monoclinic SnGe₂SiO₈ in Pm, uniaxial ε_[010] = -4.5%, ε⊥ = 0 | PBEsol (remark: doubtful) | strain energy per atom 34.75 meV per atom
tetragonal Sn₂ZrTiO₆ in P4mm, at p = 4 GPa | PET-MAD-S 1.6 (machine-learned potential) | cell volume per atom 13 Å³ per atom
triclinic Ge₄SSeTe₂ in P1 | rev-vdW-DF2 | total energy with respect to the Pm configuration with 33% unlike-atom pairs 2.171 meV per atom
monoclinic Cu₃PS₂Se₂ in C2 | PET-OMat-S (machine-learned potential) (remark: without LO-TO splitting) | ω_max(Γ) 411 cm⁻¹
PbSnO2, sheet, +1.6% biaxial strain in its plane | PBE | E_vac − E_CBM 2.3 eV
tetragonal perovskite barium titanate, under uniaxial strain of +1% in the [100] direction | r2SCAN | cell volume per atom 13 Å³ per atom [experimental value: unstrained BaTiO3 (P4mm): volume = 12.81 Å³/atom (298 K, diffraction)]
rock salt strontium telluride, under uniaxial strain of +1% in the [111] direction | PBEsol | strain energy per atom 0.320 meV per atom | uniaxial stress (tension positive) 0.395 GPa
orthorhombic YCrSi₂O₇ in Cmme | PBE+U | enthalpy of formation -3.2 eV atom⁻¹
cubic ZrS₂ (zirconium disulfide) in Fm-3m | PBE | cell volume per atom 20 Å³ per atom
trigonal HfWC in P3m1 | PBEsol | B0 251 GPa
orthorhombic LuFePt in Imma | PET-OMat-S (machine-learned potential) | enthalpy of formation -0.7 eV atom⁻¹
CrTi6C4Al in P-6m2, +1% biaxial strain in the (0001) plane, other dimensions held | PBE | density of electronic states g(E) within roughly 0.4 eV on either side of the Fermi level 0.449 states/eV per atom | spin polarization near the Fermi level 5.35 % | maximum atom-resolved spin moment 2.635 μ_B | strain energy per atom 2.992 meV per atom | mean in-plane normal stress in the tension-positive convention 3.990 GPa
orthorhombic Cd₂HgSTe₂ in Imm2, under uniaxial strain of +1.6% in the [001] direction | PBEsol | cell volume per atom 31 Å³ per atom
trigonal Ga₄Se₃S in P3m1, ε_biax = -2% in the (0001) plane | HSE06@PBE | calculated band gap 2.0 eV
tetragonal Pb₂SSe in P4/mmm | LDA | cell volume per atom 26 Å³ per atom
orthorhombic WMoSe₄ in Pmmn, under uniaxial strain of -0.5% in the [010] direction | PBE+D3(BJ) | strain energy per atom 0.105 meV per atom | uniaxial stress (tension positive) -0.339 GPa
In3PAs2 in C2, C2 order with 50% unlike pairs | PBE | cell volume per atom 29 Å³ per atom
trigonal Zn₃S₂Se in P3m1, ε_biax = +3% in the (0001) plane | GLLB-SC | harmonic mean of the directional hole effective masses 0.437 mₑ
orthorhombic PbSnSTe in Pmmn, under uniaxial strain of -1.2% in the [001] direction | B3LYP (remark: doubtful: the step to a band edge, which was taken from another method's bands, may not hold here) | calculated band gap 0.9 eV
rhombohedral BiSbSTe₂ in R3m | PET-OMat-S+D3(BJ) (machine-learned potential) | enthalpy of formation -0.3 eV atom⁻¹
ZnSn₂O₃, two-dimensional crystal | PBE | mean nearest-neighbour (NN) spacing 2.136 Å | out-of-plane distance between the outermost atoms 2.309 Å | a-axis length 5.509 Å | unit-cell parameter b 16.62 Å | mean bond length between the Zn site and its 4 nearest neighbours 2.014 Å
cubic CdAl in Fd-3m | revPBE | mean Fermi velocity ⟨vF⟩ 12.13 10⁵ m/s
ScGe2SbTe5 in P3m1 | rVV10 | c33 66.03 GPa | c44 25.90 GPa | harmonic mean of the directional hole effective masses 0.164 mₑ
orthorhombic NiGe₂ (nickel digermanide) in Cmce, ε_biax = +1% in the (001) plane | r2SCAN | cell volume per atom 15 Å³ per atom
rhombohedral Ni₄TiSi₃ in R3 | MACE-MPA-0 (machine-learned potential) (remark: without LO-TO splitting) | ω_max(Γ) 320 cm⁻¹
SnP in P63/mmc, started as wurtzite | LDA (remark: doubtful) | density of electronic states g(E) within roughly 0.2 eV on either side of the Fermi level 0.185 states/eV per atom
colquiriite-type LiCaCrF₆, applied [1-100]–[0001] shear of +2.25% | PBEsol | net magnetic moment μ 0.3 μB per atom
rhombohedral Li₈HfO₆ in R-3 | LDA (remark: doubtful) | conduction-band effective mass 1.48 mₑ
hexagonal SnBeS₂ in P-6m2 | r2SCAN+rVV10+SOC (remark: doubtful) | harmonic mean of the directional hole effective masses 1.670 mₑ
WMoSeTe2S in P3m1 | rev-vdW-DF2 | cell volume per atom 22 Å³ per atom
rhombohedral HfGe₄SiN₈ in R3m, biaxially strained by +1.6% in the (10-10) plane, cell otherwise fixed | HSE06@PBE | calculated minimum direct energy gap 2.731 eV
hexagonal SrLiSn in P6₃/mmc, ε_biax = +0.5% in the (0001) plane | TPSS | cell volume per atom 29 Å³ per atom